Formula & Symmetry & Theory & Remark & Result & observed \\
\hline
PbFCl-type BaClF & - & LAK & - & mean atomic volume 23.8 A^3/atom & volume 23.56 Å³/atom (diffraction) \\
1T-VSe$_2$ & - & optB88-vdW & without LO-TO splitting & highest-frequency Γ mode without LO–TO splitting 323 cm-1 & - \\
MoI$_2$ & No. 64 & r2SCAN0 & - & theoretical energy gap 3.51 eV & - \\
Cs$_2$HgCl$_4$ & No. 62 & r2SCAN+D4 & - & bulk modulus B 11 GPa & - \\